Calculated properties

La2ZnTiO6 [R-3] was studied in PBEsol+U, where its calculated band gap equals 3.53 eV. Experiment gives La2ZnTiO6 (P21/c) a band gap of 3.9 eV (powder, diffuse reflectance).
BaAg2TiF8 [P2/m] ((100) in-plane biaxial strain of +1.5%, no out-of-plane cell relaxation) was studied in GGA-PBEsol, where its calculated band gap equals 2.07 eV.
Rb2TlKH4 [Cmmm] was studied in WC, where its calculated band gap equals 1.27 eV.
wurtzite BeO [P63mc] (uniaxially strained by +1.2% along [1-100]) was studied in revM11, where its calculated band gap equals 15.61 eV. Measurements on unstrained BeO (P63mc) find a band gap of 10.59 eV (ground-state structure, not zinc-blende; at Γ).
Within HSE, LaPd4Zn [Cmmm] is found to have a calculated band gap of 0.00 eV.
HfZrPtS6 [Cm] was studied in r2SCAN+SOC, where its calculated band gap equals 1.34 eV.
Within HSE06+D3(BJ), Hf2ThO3I6 [Cm] is found to have a calculated band gap of 1.92 eV.
Cs2BaSrBi2 [P-4m2] was studied in HSE, where its calculated band gap equals 1.12 eV.